At the r2SCAN level, ZnInPS (R3m) (remark: without LO-TO splitting) shows a highest-frequency Γ mode without LO–TO splitting of 345 1/cm. According to PET-OMAD-S (machine-learned potential), antiperovskite La3InO (Pm-3m) (remark: without LO-TO splitting) has a highest-frequency Γ mode without LO–TO splitting of 291 1/cm. At the PBEsol level, In5PAs3Sb (R3m) (remark: without LO-TO splitting) shows a highest-frequency Γ mode without LO–TO splitting of 300 1/cm. According to rVV10, CuC2N3 (Cmcm) (+2% biaxial strain in the (001) plane, other dimensions held) (remark: without LO-TO splitting) has a highest-frequency Γ mode without LO–TO splitting of 2320 1/cm. In the lab, unstrained CuC2N3 (Cmcm) shows a highest zone-centre phonon of 2294 cm⁻¹ (powder, Raman and infrared spectroscopy). At the PET-MAD-S 1.6 (machine-learned potential) level, MgCd2SSe2 (P3m1) (remark: without LO-TO splitting) shows a highest-frequency Γ mode without LO–TO splitting of 273 1/cm. At the r2SCAN level, CaLa2Au (R-3m) (remark: without LO-TO splitting) shows a highest-frequency Γ mode without LO–TO splitting of 123 1/cm. At the rev-vdW-DF2 level, Cs2LiIrBr6 (P-3m1) (remark: without LO-TO splitting) shows a highest-frequency Γ mode without LO–TO splitting of 290 1/cm. According to PBEsol, γ′-tetranickel nitride ((001) plane strained biaxially by +2.4%) (remark: without LO-TO splitting) has a highest-frequency Γ mode without LO–TO splitting of 667 1/cm. According to PET-OMat-S (machine-learned potential), Nb2CuCS2 (P3m1) ((11-20) plane strained biaxially by -1%) (remark: without LO-TO splitting) has a highest-frequency Γ mode without LO–TO splitting of 605 1/cm. According to PBEsol, BaCdSn (Imm2) (remark: without LO-TO splitting) has a highest-frequency Γ mode without LO–TO splitting of 134 1/cm. According to PBEsol, LaZn3Si (P4mm) (remark: without LO-TO splitting) has a highest-frequency Γ mode without LO–TO splitting of 313 1/cm. According to PBEsol, Pt3Au2 (P-3m1) (+3% equibiaxial strain in (11-20), other strain components zero) (remark: without LO-TO splitting) has a highest-frequency Γ mode without LO–TO splitting of 134 1/cm. At the rigid-ion Morse (force field) level, alpha-PbO2-type germanium(IV) oxide (remark: without LO-TO splitting) shows a highest-frequency Γ mode without LO–TO splitting of 938 1/cm. As measured, GeO2 (rutile-type, P42/mnm) has a highest zone-centre phonon of 873 cm⁻¹ (300 K, micro-Raman spectroscopy). According to PBEsol, Rb2LiTlCl6 (Fm-3m) (remark: without LO-TO splitting) has a highest-frequency Γ mode without LO–TO splitting of 275 1/cm. According to PET-OMat-S (machine-learned potential), Mn2Ge3S2Se3 (R3m) (pressure: 0.5 GPa) (remark: without LO-TO splitting) has a highest-frequency Γ mode without LO–TO splitting of 233 1/cm. According to SevenNet-0+D3(BJ) (machine-learned potential), ordered Hf0.25Zr0.75Br2 (R3m) (remark: without LO-TO splitting) has a highest-frequency Γ mode without LO–TO splitting of 222 1/cm.